DFT results

Formula	Space group	System	Theory	Remark	Result	experiment
trigonal Sc2Ge2Te5	P3m1, no. 156	P3m1 atomic arrangement with 14% mixed pairs	rev-vdW-DF2	-	V/N 28 Å³ per atom	-
NaSr2AsI2	P-6m2	-	PET-MAD-S 1.6 (machine-learned potential)	-	Voigt–Reuss–Hill shear modulus 9.46 GPa; isotropic Young's modulus in the Voigt–Reuss–Hill (VRH) scheme 25.28 GPa; c11 44.71 GPa; c12 21.41 GPa; c13 10.47 GPa; c33 56.35 GPa	-
Ga3As2Sb	P3m1	-	DFT-PBEsol	-	formation energy per atom -0.2 eV atom⁻¹	-
rhombohedral NiCu5Al2	R-3m, no. 166	at the lattice parameters of AgCu5Al2	BLYP	-	electronic DOS in a window of about ±0.2 eV centered on the Fermi energy 0.373 states/eV per atom	-
cubic Co3Au	Pm-3m, no. 221	+4.5% [111] uniaxial strain	DFT-PBE	-	total magnetic moment per atom 1.3 μB/atom	-
MgCdSn2O4	P3m1	-	SCAN	-	electronic DOS in a window of about ±0.4 eV centered on the Fermi energy 0.165 states/eV per atom	-
Pt	-	-	WC	-	electronic DOS in a window of about ±0.2 eV centered on the Fermi energy 1.900 states/eV per atom; average Fermi velocity 4.103 10⁵ m/s	-
La2O3	P-4m2	-	DFT-PBEsol	-	ρ 5.961 g/cm^3; ⟨d_NN⟩ 2.394 angstrom; unit-cell parameter a 3.952 angstrom; lattice parameter c 5.811 angstrom; mean distance between the lanthanum site and the 6 closest atoms 2.422 angstrom	La2O3 (P-3m1): density = 6500 kg/m³
trigonal ZrMo2O8	P-3m1, no. 164	+1.5% (0001) biaxial strain, out-of-plane dimension fixed	PBE+D3(BJ)	-	elastic strain energy 3.316 meV atom⁻¹; average of the two in-plane principal stresses (tension taken as positive) 2.508 GPa	-
Ni2GeSi	P21/m	-2% uniaxial strain along [010]	SevenNet-0 (machine-learned potential)	-	elastic strain energy 0.515 meV atom⁻¹; uniaxial stress (tension positive) -0.622 GPa	-
monoclinic Ca3SO6	P21/m, no. 11	-	rev-vdW-DF2	-	ρ 3.056 g/cm^3; ⟨d_NN⟩ 1.866 angstrom; unit-cell parameter a 6.470 angstrom; lattice constant b 5.937 angstrom; lattice parameter c 7.158 angstrom; conventional-cell β 101.1 deg	-
tetragonal Ca2AuGaO4	P4/mmm, no. 123	-	DFT-PBE	-	electronic DOS in a window of about ±0.2 eV centered on the Fermi energy 0.147 states/eV per atom	-
MgCdGa2Al2O8	Imm2	+2% uniaxial strain along [100], other dimensions held	DFT (r2SCAN)	-	elastic strain energy 3.674 meV atom⁻¹; uniaxial stress (tension positive) 5.892 GPa	-
cubic Li	Im-3m, no. 229	-	DFT-PBEsol	-	ρ 0.567 g/cm^3; ⟨d_NN⟩ 2.978 angstrom; unit-cell parameter a 3.439 angstrom; mean distance between the lithium site and the 8 closest atoms 2.978 angstrom	density = 0.53 g/cm³, a = 3.51 Å (298 K)
Ga4Te3S	P3m1	-3% biaxial strain in the (0001) plane	PBE+D3(BJ)	-	elastic strain energy 15.69 meV atom⁻¹; average of the two in-plane principal stresses (tension taken as positive) -3.071 GPa	-
tetragonal HfWS5	I4mm, no. 107	external pressure of 3 GPa	DFT-PBE	-	V/N 33 Å³ per atom	-
orthorhombic IrCu5Al6	Pmmm, no. 47	-	r²SCAN+SOC	doubtful: it includes the strain energy of another functional's geometry	formation energy per atom -0.3 eV atom⁻¹	-
cubic K2SnBr6	Fm-3m	-	PBE0@PBE	-	calculated band gap E_g 3.0 eV	-
Bi2InSbTe6	-	two-dimensional structure, in-plane strain: +0.5%, biaxial	PW91	-	calculated E_g (direct) 0.882 eV	-
rhombohedral In5Ga2PAs6	R3m, no. 160	(0001)-plane biaxial strain: +1.5%	GFN1-xTB (tight binding)	-	V/N 27 Å³ per atom	-
monoclinic InGa3O6	Cm, no. 8	(001)-plane biaxial strain: +0.5%	DFT-PBE	-	V/N 12 Å³ per atom	-
cubic Ta3NbC4	Pm-3m, no. 221	(001)-plane biaxial strain: +2.4%	DFT-PBE	-	ρ 12.20 g/cm^3; ⟨d_NN⟩ 2.213 angstrom; minimum distance from Ta to its nearest neighbors 2.213 angstrom; longest Ta bond length in the first coordination shell 2.293 angstrom; out-of-plane strain ε_⊥ for the (001) orientation -1.178 %	-
monoclinic MnFe3	P2/m, no. 10	-	DFT-PBEsol	-	unit-cell parameter a 2.393 angstrom; lattice constant b 3.948 angstrom; lattice parameter c 4.631 angstrom; ρ 8.573 g/cm^3; ⟨d_NN⟩ 2.393 angstrom; conventional-cell β 99.87 deg	-
trigonal Al3As2Sb	P3m1, no. 156	at the lattice parameters of Ga3As2Sb	DFT-PBEsol	-	bulk modulus B_0 68 GPa	-
cubic GeTe	F-43m, no. 216	-	DFT (r2SCAN)	-	formation energy per atom 0.3 eV atom⁻¹	GeTe (R3m): formation enthalpy = -7.8 kcal/mol (298 K)
orthorhombic Ga2AlAs3	Imm2, no. 44	-	DFT-PBE	doubtful	mean electronic dielectric constant ε_∞ 13.33; n_∞ (orientational average) 3.651	-
orthorhombic SiSn	Imm2, no. 44	+2.4% (001) biaxial strain, out-of-plane dimension fixed	DFT (LDA)	-	elastic strain energy 13.28 meV atom⁻¹; average of the two in-plane principal stresses (tension taken as positive) 3.258 GPa	-
hexagonal W3MoS8	P-6m2, no. 187	(0001)-plane biaxial strain: +0.75%	PBE+D3(BJ)	-	unit-cell parameter a 3.176 angstrom; lattice parameter c 24.17 angstrom; ρ 7.109 g/cm^3; ⟨d_NN⟩ 2.410 angstrom; minimum distance from Mo to its nearest neighbors 2.405 angstrom; longest Mo bond length in the first coordination shell 2.405 angstrom	-
SrLaGaO4	I4mm	+1.5% biaxial strain in the (110) plane	PBE+D3	-	V/N 14 Å³ per atom	-
rhombohedral Al2PSb	R-3m, no. 166	-	SCAN	doubtful	average Fermi velocity 10.77 10⁵ m/s	-
monoclinic WMoO6	P21/m, no. 11	(001)-plane biaxial strain: -1.5%	rev-vdW-DF2	-	calculated band gap E_g 0.8 eV	-
cubic BaMoO3	-	(110)-plane biaxial strain: -2%	MACE-MPA-0 (machine-learned potential)	-	elastic strain energy 7.905 meV atom⁻¹; average of the two in-plane principal stresses (tension taken as positive) -4.572 GPa	-